First-principles data

Compound & Symmetry & Case & Theory & Formation energy per atom [eV per atom] & observed \\
\hline
TlAlTe2 & I-42d & - & HSE06+D3 & -0.4 & - \\
Ni-Cu-Ga-Al compound NiCu$_3$Ga$_4$Al$_4$ & P-43m, no. 215 & - & DFT (PBEsol) & -0.2 & - \\
Ga$_9$As$_8$N & P1, no. 1 & - & r2SCAN+rVV10 & -0.4 & - \\
lead zinc oxide Pb$_2$ZnO$_3$ & Cmc2$_1$, no. 36 & - & HSE06 hybrid DFT & -1.2 & - \\
radium nickel oxide RaNiO$_3$ & R-3m, no. 166 & - & r2SCAN+U & -1.7 & - \\
Ti$_3$Si$_2$N$_6$ & P-3m1, no. 164 & - & r2SCAN meta-GGA & -1.5 & - \\
BiCoTe & P213 & - & r2SCAN+rVV10 & 0.0 & - \\
Rb$_2$Zn$_2$Sb$_2$I & I4/mmm, no. 139 & - & r2SCAN meta-GGA & -0.7 & - \\
CuMg2AlTe4 & I-42m & - & HSE06 hybrid DFT & -0.8 & - \\
scandium monotelluride & P-6m2, no. 187 & - & r2SCAN meta-GGA & -1.3 & - \\
hafnium tantalum carbide HfTa$_{11}$C$_6$ & P31m, no. 157 & - & r2SCAN meta-GGA & -0.7 & - \\
WTeSe & Pnma, no. 62 & spin-paired calculation & HSE06+D3 & -0.3 & - \\
silver antimony sulfide & Cm, no. 8 & - & HSE06 hybrid DFT & -0.2 & AgSbS2 (phase not stated): formation enthalpy -103 kJ/mol (298 K, EMF) \\
Rb$_7$Na$_3$Er$_4$(IO$_3$)F$_{21}$ & R3m, no. 160 & - & r2SCAN+rVV10 & -3.4 & - \\
Cs$_4$Hg$_3$Zn$_3$Ge$_2$Se$_{12}$ & C2/c, no. 15 & - & r2SCAN meta-GGA & -0.8 & - \\
Nd$_{14}$Cu$_2$P$_6$S$_7$ & P6$_3$/mmc, no. 194 & - & r2SCAN meta-GGA & -1.9 & - \\
Sc3MgB4N2 & R-3m & - & r2SCAN meta-GGA & -1.2 & - \\
zirconium niobium nitride Zr$_6$NbN$_8$ & P6$_3$/mmc, no. 194 & - & r2SCAN meta-GGA & -1.8 & - \\
Ag$_2$CdSiTe$_4$ & Pc, no. 7 & - & HSE06+D3 & -0.2 & - \\
LaSn3 & Cmcm & - & DFT-LDA & -0.6 & LaSn3 (Pm-3m): formation enthalpy -242.8 kJ/mol (powder, direct calorimetry) \\
KLaCu$_2$B$_2$S$_6$ & P1, no. 1 & - & HSE06 hybrid DFT & -1.0 & - \\
copper palladium oxide Cu$_2$PdO$_3$ & C2/c, no. 15 & - & r2SCAN+U & -0.8 & - \\
CdSiSb$_2$ & I-42d, no. 122 & - & HSE06 hybrid DFT & 0.0 & - \\
gallium phosphide & R3m, no. 160 & - & r2SCAN meta-GGA & -0.5 & GaP (sphalerite, F-43m): formation enthalpy -24.4 kcal/mol (298 K, dissociation pressure) \\